Calculated properties

Crystal; lab value; Theory; Remark; Formation energy from the elements [eV/atom]
zinc blende MgSe; MgSe (Fm-3m): formation enthalpy -293 kJ/mol (powder, tabulated experimental enthalpy); HSE06; doubtful: it includes the strain energy of another functional's geometry; -1.42